GW (G0W0 from r2SCAN) run on double perovskite strontium aluminum tantalate finished: calculated direct band gap = 5.704 eV
r²SCAN run on half-Heusler TiRhBi finished: calculated direct band gap = 1.677 eV
HSE06 run on chalcopyrite MgSiN2 (space group I-42d), at 10 GPa finished: calculated direct band gap = 5.036 eV [lab value: MgSiN2 (Pna21): smallest direct gap = 6.35 eV (film, optical transmittance)]
MS2 run on rhombohedral SrMgSe2 (space group R3m, #160) finished: calculated direct band gap = 2.712 eV
DD-RSH-CAM run on Na7NbO6 (space group R3) finished: calculated direct band gap = 6.387 eV
GW (G0W0 from HSE06) run on rhombohedral ZnAl2SiO6 (space group R3, #146) finished: calculated direct band gap = 8.118 eV
RS-DDH run on monoclinic ordered Hf0.75Ti0.25O2 (space group C2/m, #12), (001) in-plane biaxial strain of -2.4%, no out-of-plane cell relaxation finished: calculated direct band gap = 4.767 eV
PBEsol run on AgCuAl2O4 (space group P-6m2), -3.6% biaxial strain in the (0001) plane finished: calculated direct band gap = 1.974 eV
HSE06 run on zinc blende magnesium selenide (space group F-43m, #216), (001)-plane biaxial strain: +1.5% finished: calculated direct band gap = 3.513 eV [lab value: unstrained MgSe (zinc blende, F-43m): band gap = 4.05 eV (300 K)]
r²SCAN run on rhombohedral Al4C3 (space group R-3m), +3% uniaxial strain along [11-20], other dimensions held finished: calculated direct band gap = 2.335 eV
HSE06 run on triclinic SnPb2O4 (space group P1, #1) finished: calculated direct band gap = 2.992 eV
DD-r2SCANH run on CdF2 (space group P3m1) finished: calculated direct band gap = 7.413 eV [lab value: CdF2 (Fm-3m): smallest direct gap = 8.7 eV]
evGW@r2SCAN run on triclinic Na2HgBr2I2 (space group P1, #1), constrained to the Ag2HgBr2I2 lattice finished: calculated direct band gap = 5.044 eV
HSE06 run on InAlP2 (space group P3m1), at 4 GPa finished: calculated direct band gap = 2.623 eV [lab value: Al0.5In0.5P (alloy, F-43m): smallest direct gap = 2.61 eV (film, 6e+17 carriers per cm³, p-type cladding layer in laser structure, photoreflectance)]
CAM-B3LYP run on CdI2-type SiS2 (space group P-3m1) finished: calculated direct band gap = 5.803 eV
DD-PBE0 run on orthorhombic ordered In0.25Al0.75P0.75Sb0.25 (space group Pmm2, #25), (001)-plane biaxial strain: +3% finished: calculated direct band gap = 1.580 eV